At the TPSS level, monoclinic Au₇InO₄ (space group #12) (+3% equibiaxial strain in (100), other strain components zero) shows an electron band mass of 0.83 m0.
In experiments on Sc3RuC4 (Immm), the volume is 11.51 Å³/atom (293 K, diffraction). At the DFT (r2SCAN) level, Sc3RuC4 (space group Immm) shows a volume per atom of 11.5 Å³ per atom.
At the DFT (PBEsol) level, trigonal Mg₆SSe₅ (space group #156) (remark: doubtful: it includes the strain energy of another functional's geometry) shows an E_f of -1.24 eV/atom.
At the SevenNet-l3i5 (machine-learned potential) level, tetragonal NbPbSr₂O₆ (space group #123) shows an E_f of -2.21 eV/atom.